| Crystal | Symmetry | Case | Theory | Remark | Result | observed |
|---|---|---|---|---|---|---|
| BaMg3Te4 | No. 123 | - | DFT (PBEsol) | - | min. optical phonon freq. at Γ (imag. as negative) -64.59 cm^-1 | - |
| AgGaSeTe | No. 24 | - | hybrid DFT (HSE06) | - | calculated Eg (direct) 1.288 eV | - |
| YInCu2O4 | No. 187 | 2/2 superlattice | PET-OMAD-S+D3(BJ) (machine-learned potential) | - | volume 14.1 A^3/atom | - |
| NbOsSb | No. 216 | - | hybrid DFT (HSE06) | - | electron effective mass m* 0.30 m0 | - |
| La2Zn2AsP | No. 12 | - | hybrid DFT (HSE06) | - | formation energy -0.98 eV/atom | - |
| Cs2AgScCl6 | No. 225 | - | DFT (r2SCAN) | - | min. optical phonon freq. at Γ (imag. as negative) 47.31 cm^-1; mean κ_lat (T = 300 K) 0.595 W/mK; average lattice thermal conductivity of the isotopically pure crystal at 300 K 0.597 W/mK | - |
| Y3Sc2InN6 | No. 12 | uniaxial strain ε = +1.2% along [010] | DFT (r2SCAN) | without LO-TO splitting | top zone-centre optical mode 605 cm^-1 | - |
| Cd6Te5Se | No. 157 | - | DFT (PBEsol) | - | hole effective mass (harmonic mean over directions) 0.164 m0; Hill shear modulus 13.86 GPa; Hill-averaged Young's modulus 37.52 GPa; largest normal-mode wavenumber at the simulation cell's Brillouin-zone center 175.2 cm^-1; mixing energy relative to CdSe and CdTe in the P63mc structure 4.282 meV atom⁻¹; isotropic Poisson ratio (VRH) 0.353 | - |
| Hf4C3N | No. 65 | - | HSE03+SOC | - | calculated band gap Eg 0.00 eV | - |
| BaCrF6 | No. 166 | under an applied pressure of 4 GPa | DFT (PBEsol) | - | volume 12.9 A^3/atom | BaCrF6 (R-3m) at ambient pressure: volume = 13.83 Å³/atom (diffraction) |
| KAlO2 | No. 33 | - | TM | - | formation energy -2.63 eV/atom | KAlO2 (Pbca): formation enthalpy = -1141 kJ/mol (298 K) |
| CaMgSeS | No. 38 | uniaxial strain ε = -1.2% along [010] | hybrid DFT (HSE06) | - | calculated Eg (direct) 3.607 eV; strain energy 0.708 meV atom⁻¹; stress along the uniaxial loading direction (positive for tension) -0.794 GPa | - |